Compound  Symmetry  System  Theory  Result  measured
Ti2MoGeC  Cmcm, no. 63  -  DFT (PBEsol)  formation energy per atom -0.69 eV per atom  -
Y2Ti3O9  P2_1/c, no. 14  -  DFT (r2SCAN)  G-modulus 95 GPa; Young's modulus of elasticity 244 GPa  -
ordered CdIn3SnAs0.5P4.5(501) surface  C2, no. 5  -  r²SCAN+rVV10  surface energy σ 0.86 J m-2  -
FeTaTe3  P2_1/m, no. 11  -  r²SCAN+rVV10  cell volume per atom 26.8 A^3/atom  FeTaTe3 (P21): volume = 25.28 Å³/atom (diffraction)
Ti2Be3Si  Pmna, no. 53  -  DFT (r2SCAN)  formation energy per atom -0.45 eV per atom  -
Cd2TiSnO6  P2_1/c, no. 14  -  HSE06, on the structure from HSEsol  ion-clamped dielectric constant from the HSE06 hybrid functional 4.80  -
CsGaP2  P2_1/c, no. 14  -  derived from AMSET without the carriers' screening of phonons (r²SCAN's bands fitted to HSE06's, with spin-orbit coupling), and from the phonons' Boltzmann equation (r²SCAN)  dimensionless figure of merit at 900 K, optimized over hole concentration, with the phonon thermal conductivity scaled from 300 K 1.07  -
dolomite-type MgSn(BO3)2  -  -  DFT (r2SCAN)  mass density 4.52 g/cm3; energy above the lowest-energy combination of other phases -22 meV per atom; cohesion energy 5.95 eV per atom  -
LaCuO3  Pnma, no. 62  -  r²SCAN+U  calculated smallest direct gap 0.23 eV  -
LiBe2GaSe4  Pc, no. 7  -  r²SCAN+rVV10  formation energy per atom -0.96 eV per atom  -
ZnBe3Se4  P-43m, no. 215  -  DD-RSH-CAM with spin-orbit coupling  calculated bandgap 3.83 eV  -
In2TiS5  P-1  (010) surface  r²SCAN+rVV10  surface energy σ 0.44 J m-2  -